PBE+D3 predicts that Heusler Ni2TiIn has a lattice constant a of 6.050 Å. When it is measured, a = 6.098 Å (X-ray diffraction).
revPBE gives LiGaO2 (space group Pna21) (remark: of the electrons alone, at long wavelengths) a refractive index of 1.82 and a birefringence of 0.0387. As measured, it has a refractive index of 1.7653 (single crystal, at 580 nm, greatest principal value).
PBE+U gives BiMn2O5 (bismuth manganese oxide) (space group No. 55) a theoretical band gap of 0.3 eV. Experiment gives BiMn2O5 (Pbam) a band gap of 1.2 eV (approximate value).
AM05 predicts that rock salt YbTe (remark: without LO-TO splitting) has a highest zone-center phonon frequency of 123 cm-1. Experimentally, it has a zone-centre TO phonon of 98 cm⁻¹ (IR).
HSE06 hybrid DFT gives gamma-CuI (space group F-43m) (on the r2SCAN+rVV10 structure) (remark: on the structure from r²SCAN+rVV10) an electronic permittivity of 5.11. When it is measured, the electronic permittivity is 4.84.
rev-vdW-DF2 predicts that Cs2W3O9(TeO3) (space group P63) has a formation energy of -2.2 eV/atom.
rev-vdW-DF2 predicts that cubic VO has a spin moment of V of 1.73 μB.
B3LYP predicts that 2-MnP4 has a spin moment of Mn of 0.00 μB.
B3LYP predicts that Nd2Zr2O7 (space group Fd-3m) has a highest phonon at Γ with LO-TO splitting of 747 cm⁻¹.
r²SCAN0 predicts that cubic BaZrO3 (space group Pm-3m) has a bulk modulus of 173 GPa.
vdW-DF2 predicts that AgBiP2S6 (space group P-1) has a formation energy of -0.3 eV/atom.
MACE-MPA-0 (a learned potential that was trained on PBE), at its own relaxed structure and not DFT's predicts that Lu5Ge3 (space group P63/mcm) has a volume of 23 Å³/atom.